tetragonal MoCs2OF5 in I4mm, No. 107, -3.6% (001) biaxial strain, out-of-plane dimension fixed
functional: GGA-PBEsol
remark: without LO-TO splitting
highest zone-center phonon: 936 cm-1

tetragonal GaFe2CrC in P4/mmm, No. 123
functional: GGA-PBEsol
volume: 10.5 Å³/atom

TeAsBr in P63mc, on the lattice of TeAsCl
functional: r2SCAN meta-GGA
calculated smallest direct gap: 1.049 eV

tetragonal CaMg2NBi in P4/mmm, No. 123
functional: MN15
calculated band gap: 1.65 eV

B1 magnesium telluride
functional: r2SCAN meta-GGA
volume: 26.3 Å³/atom
experimental value: MgTe (P63mc): volume = 32.42 Å³/atom (diffraction)

CsInI2 in R-3m
functional: GGA-PBEsol
hole mass (harmonic mean over directions): 1.202 m_e
shear modulus (Hill average): 5.32 GPa
Young's modulus (Hill average): 14.13 GPa
elastic constant C11: 20.36 GPa
elastic constant C12: 7.90 GPa

tetragonal ZnCd2Se2Te in I-4m2, No. 119
functional: GGA-PBEsol
volume: 27.9 Å³/atom

monoclinic TaHfS2Se2 in P2/m, No. 10
functional: HSE06+D3(BJ)
volume: 20.6 Å³/atom